Simulation summary

* tetragonal manganese cobalt phosphide (MnCoP2) [P4/mmm], under 6 GPa pressure: SCAN DOS near E_F (about ±0.4 eV) 0.709 states/eV per atom
* orthorhombic platinum nickel silicide (PtNi5Si6) [Pmm2]: r2SCAN meta-GGA DOS near E_F (about ±0.4 eV) 0.263 states/eV per atom
* tetragonal uranium copper silicide (UCu2Si2) [I4/mmm]: HSE06 hybrid DFT DOS near E_F (about ±0.4 eV) 0.331 states/eV per atom, largest local magnetic moment (spin contribution) 2.372 μB [observed: ordered moment = 2 μB (for U, neutron powder diffraction)]
* rhombohedral strontium chromium oxide (Sr3Cr2O8) [R-3m], +1.5% uniaxial deformation along [0001], cell otherwise fixed: r2SCAN meta-GGA DOS near E_F (about ±0.4 eV) 0.381 states/eV per atom, spin polarization around the Fermi energy 100 %, largest local magnetic moment (spin contribution) 1.004 μB, energy relative to the unstrained structure 1.740 meV per atom, uniaxial stress (+ tensile, − compressive) 2.939 GPa
* trigonal Co-Ni-Cu compound CoNi3Cu2 [P-3m1]: HSE06 hybrid DFT DOS near E_F (about ±0.4 eV) 0.277 states/eV per atom, spin polarization around the Fermi energy -19.11 %, largest local magnetic moment (spin contribution) 2.148 μB
* tetragonal Sc-Ir-Rh-Ga compound Sc3IrRhGa [I4/mmm]: DFT (PBEsol) DOS near E_F (about ±0.4 eV) 0.463 states/eV per atom
* Hf3Co6B3Si2Ge [Fmm2], -2.25% biaxial strain in the (001) plane: LDA+SOC DOS near E_F (about ±0.4 eV) 0.526 states/eV per atom, energy relative to the unstrained structure 15.54 meV per atom, average of the two in-plane principal stresses (tension taken as positive) -10.23 GPa
* rhombohedral Ta3WSeTe7 [R3m]: vdW-DF-cx DOS near E_F (about ±0.4 eV) 0.579 states/eV per atom
* orthorhombic In2SnGeGa2Se6 [Amm2]: DFT (PBEsol) DOS near E_F (about ±0.4 eV) 0.362 states/eV per atom
* monoclinic Ni-Au-Al compound Ni7AuAl4 [Pm]: HISS DOS near E_F (about ±0.4 eV) 0.298 states/eV per atom
* monoclinic LaScPd2InGa [Cm]: DFT (PBEsol) (remark: doubtful: the average over energy may be far from the value at the Fermi level itself, and can even change the other way) DOS near E_F (about ±0.4 eV) 0.686 states/eV per atom
* rhombohedral Ag6BiPO8 [R3]: DFT-LDA DOS near E_F (about ±0.4 eV) 0.459 states/eV per atom